DFT results

1. monoclinic copper gallium aluminum telluride (Cu2GaAlTe4) (C2): r2SCAN+rVV10 incompressibility 58 GPa
2. orthorhombic vanadium silicide (V5Si) (Cmmm): GGA-PBEsol incompressibility 204 GPa
3. rhombohedral Ba2BrCuO2 (R-3m): r2SCAN+rVV10 incompressibility 48 GPa
4. LiYb2Cl5 (C2/c): r2SCAN+rVV10 incompressibility 44 GPa
5. orthorhombic titanium vanadium carbide (Ti3VC4) (Cmmm): r2SCAN meta-GGA incompressibility 278 GPa
6. rhombohedral PSc2Te (R-3m): r2SCAN+rVV10 incompressibility 86 GPa
7. monoclinic C6H8N4S (C2/c): r2SCAN+rVV10 incompressibility 16 GPa
8. cubic silver gold telluride (Ag3AuTe2) (I4_132): r2SCAN+rVV10 incompressibility 53 GPa; vs observed: bulk modulus 52 GPa (cubic petzite, powder, high-pressure XRD)